First-principles data

tetragonal WCu (space group P4/nmm) by PET-OMat-S (machine-learned potential) -> average volume per atom 14 Å³ per atom
tetragonal La<sub>2</sub>AuAgAl<sub>6</sub> (space group P4mm) by vdW-DF-cx -> average volume per atom 21 Å³ per atom
orthorhombic GaAlAsP (space group I2<sub>1</sub>2<sub>1</sub>2<sub>1</sub>) by GFN1-xTB (tight binding) -> average volume per atom 22 Å³ per atom
orthorhombic TiW<sub>2</sub> (space group Cmmm) by EAM (force field) -> average volume per atom 16 Å³ per atom
orthorhombic W<sub>2</sub>Si<sub>3</sub>Ge (space group Amm2) by MACE-MPA-0 (machine-learned potential) -> average volume per atom 14 Å³ per atom
orthorhombic ZrHf<sub>2</sub>O<sub>6</sub> (space group C222) by MACE-MPA-0 (machine-learned potential) -> average volume per atom 25 Å³ per atom
antifluorite K2Se (space group Fm-3m) by PET-OMat-S (machine-learned potential) -> average volume per atom 39 Å³ per atom [experiment: volume = 37.69 Å³/atom (diffraction)]
monoclinic La<sub>2</sub>Sc<sub>8</sub>AlInN<sub>12</sub> (space group C2/m) by DFT-r2SCAN -> average volume per atom 13 Å³ per atom
monoclinic Ba<sub>4</sub>Zn<sub>2</sub>Bi<sub>3</sub>Sb (space group Cm) by DFT-PBE -> average volume per atom 38 Å³ per atom
hexagonal GdNi<sub>5</sub> (space group P6/mmm) by DFT-PBEsol -> average volume per atom 13 Å³ per atom [experiment: volume = 13.79 Å³/atom (diffraction)]
cubic Ge<sub>4</sub>Te<sub>3</sub>S (space group Pm-3m) by MACE-MPA-0 (machine-learned potential) -> average volume per atom 26 Å³ per atom
Al6As3SbP2 (space group Cm) by MACE-MPA-0+D3(BJ) (machine-learned potential) -> average volume per atom 23 Å³ per atom
rhombohedral CuAgBr<sub>2</sub> (space group R3m) by PET-OMat-S (machine-learned potential) -> average volume per atom 27 Å³ per atom
B2 MgY by DFT-PBE -> average volume per atom 27 Å³ per atom [experiment: volume = 27.65 Å³/atom (diffraction)]
trigonal GaAlNAs (space group P3m1) by DFT-PBE -> average volume per atom 17 Å³ per atom
CdAs2 (space group I4122) by DFT-PBEsol -> average volume per atom 25 Å³ per atom